Crystal	Space group	Case	Theory	Result	measured
monoclinic GeSi2N4	P2_1/m	+1% biaxial strain in the (001) plane	DFT (LDA)	lattice constant a 7.768 Å; lattice constant b 2.976 Å; lattice constant c 7.695 Å; density 3.987 g/cm³; mean distance to the nearest neighbour 1.742 Å; shortest distance from Si to its first shell of neighbours 1.722 Å	-
BaCaZr2O6	P4/mmm	at 5 GPa	DFT (PBE)	lattice constant a 4.134 Å; lattice constant c 8.261 Å; density 5.362 g/cm³; mean distance to the nearest neighbour 2.222 Å; shortest distance from Zr to its first shell of neighbours 2.019 Å; longest distance from Zr to its first shell of neighbours 2.111 Å	-
orthorhombic Al2PAs	Pmn2_1	-	DFT (PBEsol)	lattice constant a 3.934 Å; lattice constant b 6.814 Å; lattice constant c 6.458 Å; density 3.067 g/cm³; mean distance to the nearest neighbour 2.391 Å; shortest distance from Al to its first shell of neighbours 2.369 Å	-
rhombohedral PbZnSe2	R-3m	-2.4% biaxial strain in the (0001) plane	DFT (PBEsol)	lattice constant a 3.891 Å; lattice constant c 20.48 Å; density 7.987 g/cm³; mean distance to the nearest neighbour 2.740 Å; shortest distance from Se to its first shell of neighbours 2.648 Å; longest distance from Se to its first shell of neighbours 3.015 Å	-
trigonal W4S7Se	P3m1	+0.8% uniaxial strain along [1-100]	PBE+D3(BJ)	lattice constant a 3.185 Å; lattice constant c 24.39 Å; density 8.088 g/cm³; mean distance to the nearest neighbour 2.419 Å; shortest distance from Se to its first shell of neighbours 2.522 Å; longest distance from Se to its first shell of neighbours 2.528 Å	-
tetragonal ZrS	P4/nmm	-	DFT (PBE)	lattice constant a 3.607 Å; lattice constant c 5.536 Å; density 5.685 g/cm³; mean distance to the nearest neighbour 2.620 Å	a = 3.55, c = 6.31 Å (diffraction)
Ni4GeSi	Pmn21	-1% uniaxial strain along [010]	DFT (PBEsol)	lattice constant a 3.757 Å; lattice constant b 4.946 Å; lattice constant c 7.111 Å; density 8.433 g/cm³; mean distance to the nearest neighbour 2.326 Å; shortest distance from Ge to its first shell of neighbours 2.332 Å	-
monoclinic GaAl3N4	Cm	-	DFT (PBE)	lattice constant a 11.53 Å; lattice constant b 3.150 Å; lattice constant c 5.453 Å; density 3.931 g/cm³; mean distance to the nearest neighbour 1.909 Å; β of the conventional cell 118.2 °	-
rhombohedral MgTi4O8	R-3m	+1.5% biaxial strain in the (0001) plane	DFT (PBEsol)	lattice constant a 6.044 Å; lattice constant c 13.92 Å; density 3.888 g/cm³; mean distance to the nearest neighbour 2.007 Å; shortest distance from Mg to its first shell of neighbours 2.162 Å; longest distance from Mg to its first shell of neighbours 2.162 Å	-
Lu4GdNi19B6	P6/mmm	-	PBE+U	lattice constant a 4.929 Å; lattice constant c 16.98 Å	-
trigonal GaAlSb2	P3m1	-	DFT (PBEsol)	lattice constant a 4.340 Å; lattice constant c 21.23 Å; density 4.896 g/cm³; mean distance to the nearest neighbour 2.652 Å; shortest distance from Ga to its first shell of neighbours 2.642 Å; longest distance from Ga to its first shell of neighbours 2.654 Å	-
orthorhombic YScAl2N4	Pmm2	-1.5% uniaxial strain along [100]	DFT (PBEsol)	lattice constant a 3.012 Å; lattice constant b 4.561 Å; lattice constant c 6.152 Å; density 4.790 g/cm³; mean distance to the nearest neighbour 2.083 Å; shortest distance from N to its first shell of neighbours 2.002 Å	-